Calculated properties

Q: What does DFT (PBE) give for wurtzite HgS [P63mc] (remark: doubtful)?
A: The cell volume per atom is 27.1 Å^3/atom.
As measured, HgS (F-43m) has a volume of 25.05 Å³/atom (diffraction).

Task: estimate the PET-MAD-S 1.6 (machine-learned potential) result for wurtzite GaSb [P63mc].
Answer: minimum optical phonon frequency ω<sub>min</sub> at the Γ point (imaginary modes negative) 49.66 cm-1

Q: What does revPBE give for orthorhombic PtSi (ε_[001] = +2%, uniaxial)?
A: The N(E) within ~0.2 eV of E<sub>F</sub> is 0.268 states/eV per atom, the strain energy is 3.493 meV/atom and the σ<sub>uniaxial</sub> (tensile > 0) is 3.252 GPa.

Q: What does revPBE give for the Au-Al-Sn compound Au<sub>2</sub>AlSn [P-6m2, hexagonal] (ε_[0001] = -0.75%, uniaxial) (remark: without LO-TO splitting)?
A: The highest optical phonon frequency at Γ is 186 cm-1.

Q: What does SCAN give for Cs3Sr [Pm-3m]?
A: The cell volume per atom is 94.6 Å^3/atom.

Task: estimate the DFT (PBE) result for CSn<sub>3</sub>O<sub>8</sub> [R3m, rhombohedral] (remark: doubtful: it includes the strain energy of another functional's geometry).
Answer: enthalpy of formation -0.97 eV/atom

Task: estimate the SevenNet-l3i5 (machine-learned potential) result for Nb4VN5 [I4/m].
Answer: cell volume per atom 10.6 Å^3/atom

Q: What does DFT (PBE) give for Ga3AlN4 [Pmc21]?
A: The cell volume per atom is 11.5 Å^3/atom.

Q: What does DFT (PBEsol) give for bismuth scandium fluoride (BiSc<sub>2</sub>F<sub>9</sub>) [Cmmm, orthorhombic] (cell parameters taken from YSc<sub>2</sub>F<sub>9</sub>)?
A: The minimum optical phonon frequency ω<sub>min</sub> at the Γ point (imaginary modes negative) is -201.2 cm-1, the one-third of the trace of the high-frequency dielectric tensor is 2.425 and the directionally averaged long-wavelength refractive index is 1.557.

Q: What does PBE+D3(BJ) give for Be<sub>2</sub>AsI [P3m1, trigonal]?
A: The cell volume per atom is 21.1 Å^3/atom.

Task: estimate the HSE06@PBE result for a two-dimensional crystal of tungsten telluride (WTe<sub>2</sub>) (remark: doubtful: the step to a band edge, which was taken from another method's bands, may not hold here).
Answer: VBM depth below vacuum 4.83 eV

Q: What does rSCAN give for TaMoSe4 [P-6m2]?
A: The N(E) within ~0.2 eV of E<sub>F</sub> is 0.409 states/eV per atom.

Task: estimate the DFT (PBEsol) result for M′-NdTaO<sub>4</sub> ((010) in-plane biaxial strain of -1%) (remark: doubtful).
Answer: strain energy 2.711 meV/atom

Q: What does r2SCAN meta-GGA give for rubidium potassium magnesium fluoride (RbKMg<sub>2</sub>F<sub>6</sub>) [P4/mmm, tetragonal] ((001) in-plane biaxial strain of -2.4%)?
A: The computed direct band gap is 8.769 eV.

Q: What does PET-OMat-S (machine-learned potential) give for Pt<sub>2</sub>Ni<sub>2</sub>GeSi<sub>3</sub> [Pm, monoclinic]?
A: The cell volume per atom is 14.1 Å^3/atom.

Task: estimate the DFT (PBE) result for Al3As2Sb [Imm2].
Answer: CBM effective mass 0.33 m0